Compound	Space group	experiment	Functional	Remark	top zone-centre optical mode [1/cm]
orthorhombic Ba3SnO (barium tin oxide)	Imma, #74	-	r2SCAN+rVV10	has imaginary modes; without LO-TO splitting	300
tetragonal ZrTiN2 (zirconium titanium nitride)	P4/mmm, #123	-	r²SCAN	without LO-TO splitting	569
CuNiO2	C2/m	-	r2SCAN+U	without LO-TO splitting	570
triclinic SrCaCo(PO4)2	P-1, #2	-	PBEsol+U	without LO-TO splitting	1113
brownmillerite Ca2FeGaO5	-	-	r2SCAN+U	without LO-TO splitting	746
rhombohedral GaCrF6 (gallium chromium fluoride)	R-3, #148	-	r2SCAN+U	without LO-TO splitting	656
orthorhombic MgMo2O5 (magnesium molybdenum oxide)	Cmcm, #63	-	r2SCAN+U	without LO-TO splitting	750
tetragonal Ba11In6O3 (barium indium oxide)	I4/mcm, #140	-	r²SCAN	without LO-TO splitting	282
cubic MnRh2Se4 (manganese rhodium selenide)	Fd-3m, #227	-	r²SCAN	without LO-TO splitting	255
rhombohedral Sr2Pt3O8 (strontium platinum oxide)	R-3m, #166	-	r²SCAN	without LO-TO splitting	620
BaSrO2	P4/mmm	-	r²SCAN	has imaginary modes; without LO-TO splitting	286
triclinic Ni2Co3O8 (nickel cobalt oxide)	P-1, #2	-	r2SCAN+U	without LO-TO splitting	709
SrSc(BO3)2	R-3	-	r²SCAN	without LO-TO splitting	1226
tri-α-PbO2-type zinc tantalate	-	-	r²SCAN	without LO-TO splitting	890
PbZrO3	Pbam	-	r²SCAN	without LO-TO splitting	777
orthorhombic gallium(II) oxide (GaO)	Imm2, #44	-	r²SCAN	without LO-TO splitting	645
CaPdF4	I4/mcm	-	r²SCAN	without LO-TO splitting	518
triclinic SrBiVO5 (strontium bismuth vanadium oxide)	P-1, #2	-	r²SCAN	without LO-TO splitting	885
monoclinic Sr3B6O11F2	P21, #4	-	r²SCAN	without LO-TO splitting	1446
monoclinic CuNb13O33 (copper niobium oxide)	C2/m, #12	-	r²SCAN	has imaginary modes; without LO-TO splitting	1001
chalcopyrite AISe	I-42d, #122	highest zone-centre phonon 219 cm⁻¹ (single crystal, polarised far-infrared reflectivity at room temperature)	r2SCAN+rVV10	without LO-TO splitting	212
Mg2Al4Si5O18	Cccm	-	r²SCAN	without LO-TO splitting	1200
monoclinic MnSn2Te4 (manganese tin telluride)	C2/m, #12	-	r2SCAN+rVV10	without LO-TO splitting	188
orthorhombic HfTi3N4 (hafnium titanium nitride)	Cmmm, #65	-	r²SCAN	without LO-TO splitting	629
cubic bismuth silicon oxide (Bi12SiO20)	I23, #197	highest zone-centre phonon 827 cm⁻¹ (single crystal, low-temperature Raman scattering)	r²SCAN	without LO-TO splitting	835
tetragonal LaAgTiO4 (lanthanum silver titanium oxide)	P4/nmm, #129	-	r²SCAN	without LO-TO splitting	848
rock-salt barium monoselenide	-	highest zone-centre phonon 100 cm⁻¹ (infrared reflection TO mode)	r2SCAN+rVV10	without LO-TO splitting	111
orthorhombic SnBrCl	Pnma, #62	-	r2SCAN+rVV10	without LO-TO splitting	222
alpha-lithium alanate	P21/c, #14	highest zone-centre phonon 1837 cm⁻¹ (Raman)	r²SCAN	without LO-TO splitting	1920
monoclinic ZnMo2O7 (zinc molybdenum oxide)	P21, #4	-	r²SCAN	without LO-TO splitting	988
rhombohedral RaPH	R3m, #160	-	r2SCAN+rVV10	without LO-TO splitting	2202
rhombohedral NiGeF6	R-3, #148	-	r2SCAN+U	without LO-TO splitting	663